First-principles data

WMoSe2Te2 (P-6m2), +0.75% biaxial strain in the (0001) plane by PET-OMat-S+D3(BJ) (machine-learned potential) => volume 22.2 Å³ per atom
tellurium-I by MACE-MPA-0 (machine-learned potential) (remark: doubtful: it relaxed to a cell whose proportions differ from the given one's by over 8%) => volume 32.6 Å³ per atom [measured: volume 34.00 Å³/atom (diffraction)]